DFT results

| Crystal | Space group | System | Theory | Remark | Result | expt. |
|---|---|---|---|---|---|---|
| orthorhombic AgGaS$_2$ | Pna2$_1$, no. 33 | - | r²SCAN | - | D$_{calc}$ 4.64 g cm⁻³; formation energy with respect to competing phases -68 meV atom⁻¹; atomization energy per atom 3.52 eV per atom | AgGaS2 (I-42d): density = 4.58 g/cm³ |
| orthorhombic Ti$_3$ZnO | Cmcm, no. 63 | - | r²SCAN | - | shear modulus 98 GPa; elastic modulus (E) 245 GPa | - |
| BeGeAs2 | I-42d | - | optB86b-vdW | - | E$_{form}$ -0.19 eV per atom | - |
| trigonal Ca$_7$Ag$_{16}$SnSe$_{16}$ | P$\bar{3}$m1, no. 164 | - | r²SCANh | - | net magnetization 0.00 μB per atom | - |
| orthorhombic BaMg$_2$F$_6$ | Pnma, no. 62 | - | r²SCAN | - | shear modulus 33 GPa; elastic modulus (E) 85 GPa | - |
| MnGa2 | P-1 | (1-11) surface | r²SCAN | - | E$_{surf}$ 0.82 J/m² | - |
| tetragonal CaGeO$_3$ | I4$_1$/a, no. 88 | - | r²SCAN | - | E$_{form}$ -2.54 eV per atom | CaGeO3 (triclinic, P-1): formation enthalpy = -1285.3 kJ/mol (298 K) |
| BaCr2O4 | Pmmn | - | HSE06 | - | net magnetization 0.00 μB per atom | - |
| tetragonal Ca$_3$ZnZr$_4$(AsO$_4$)$_8$ | I$\bar{4}$2m, no. 121 | - | B3LYP | - | E$_{form}$ -2.22 eV per atom | - |
| tetragonal CaO$_2$ | I4/mmm, no. 139 | - | r²SCAN+U, at the ground state's structure | - | Eu²⁺ 5d level depth below the CBM (est.) 0.23 eV | - |
| tetragonal Na$_2$MgGeO$_4$ | I$\bar{4}$, no. 82 | neutral vacancy on the O sublattice (V$_{\mathrm{O}}$) | HSE06 | - | ΔM$_{tot}$ per vacancy 0.00 μ_B | - |
| cinnabar HgTe | - | (10$\bar{1}$0) face | r²SCAN+rVV10 | - | semilocal EA 4.20 eV; ionization potential (semilocal DFT) 4.79 eV | HgTe (F-43m): electron affinity = 5.5 eV, ionisation energy = 5.5 eV (photoelectric threshold) |
| AlTaO4 | Pbcn | - | r²SCAN | without LO-TO splitting | highest Γ-point phonon frequency 869 cm-1 | - |
| Zn2SnGeP4 | I-4 | start: r²SCAN | GW (G0W0 from r²SCAN) | - | calculated electronic band gap 1.94 eV | - |
| rhombohedral Bi$_4$Te$_5$S | R$\bar{3}$m, no. 166 | - | rev-vdW-DF2 | - | volume per atom 33.3 Å³ per atom | - |
| scheelite-type BaMoO$_4$ | I4$_1$/a, no. 88 | - | G0W0 from r²SCAN | - | bandgap calculated with G0W0 6.49 eV | band gap = 4.43 eV (Urbach fit of absorption edge) |
| monoclinic Bi$_4$HfSi$_5$O$_{18}$ | Pm, no. 6 | - | HSE06 | - | E$_{form}$ -2.35 eV per atom | - |
| monoclinic Ag$_2$CdSiSe$_2$S$_2$ | C2, no. 5 | (1 0 0) face | RPBE | - | RPBE adsorption energy of H 1.47 eV | - |
| orthorhombic Ba$_2$Sn | Pnma, no. 62 | (0 0 1) face | r²SCAN | on (001), O next to Ba, H to Ba and Sn | kinetic barrier to dissociation of surface-bound H$_2$O with the r2SCAN meta-GGA 0.04 eV; H$_2$O dissociated-state energy with the fragments next to each other (r2SCAN meta-GGA) -2.05 eV; E$_{TS}$(H$_2$O dissociation, r²SCAN) -0.856 eV | - |
| monoclinic SiTeS | P2$_1$/c, no. 14 | - | DD-r²SCANH with spin-orbit coupling | - | smallest vertical gap relative to the band gap E$_g$, both from DD-r2SCANH 0.12 eV | - |
| cubic ErAlF$_6$ | Fm$\bar{3}$m, no. 225 | (1 0 0) face | band alignment in G0W0 (on r²SCAN's bands) | about 0.9 eV less on a face of like energy; 4f levels left out | ionization energy (G0W0) 14.81 eV; electron affinity χ of the lowest-energy surface from G_0W_0 2.52 eV | - |
| Y2MgRh2 | Immm | - | r²SCAN | - | net magnetization 0.00 μB per atom | - |
| monoclinic AgCdInSe$_3$ | Cm, no. 8 | - | the study of doping limits (r²SCAN+rVV10, against HSE06's band edges) | - | E$_{CBM}$ − E$_{pin}$ for n-type doping -0.22 eV; E$_{pin}$(p-type) − E$_{VBM}$ 0.21 eV | - |
| triclinic LaPr$_{17}$Dy$_6$O$_{36}$ | P1, no. 1 | - | r²SCAN | 4f moments left out | net magnetization 0.00 μB per atom | - |
| monoclinic Ho$_4$OsTe | P2$_1$/m, no. 11 | - | r²SCAN+rVV10 | 4f moments left out | net magnetization 0.00 μB per atom | - |
| rhombohedral CaSnF$_6$ | R$\bar{3}$, no. 148 | ion: Mn2+ | r²SCAN+U, scaled to measurement | - | r2SCAN+U-derived photon energy of Mn(II) emission 2.362 eV | - |
| orthorhombic Ni$_6$S$_5$ | Cmc2$_1$, no. 36 | - | r²SCAN | - | E$_{form}$ -0.40 eV per atom | Ni6S5 (phase not stated): formation enthalpy = -105.6 kcal/mol (298 K) |
| cubic VIn$_{31}$P$_{32}$ | P$\bar{4}$3m, no. 215 | - | r²SCAN+rVV10 | - | shear modulus 33 GPa; elastic modulus (E) 87 GPa | - |
| Mg3HgS4 | P-43m | - | HSE06 | - | calculated lowest direct bandgap 2.98 eV | - |
| Fe2P-type Pt$_2$Ge | P$\bar{6}$2m, no. 189 | nonmagnetic calculation | r²SCAN | - | E$_{form}$ -0.36 eV per atom | - |
| tetragonal Ca$_3$SnSe$_4$ | P4/mmm, no. 123 | - | r²SCAN+rVV10 | - | net magnetization 0.00 μB per atom | - |
| Cu2BeSiSe4 | I-4 | - | r²SCAN | - | net magnetization 0.00 μB per atom | - |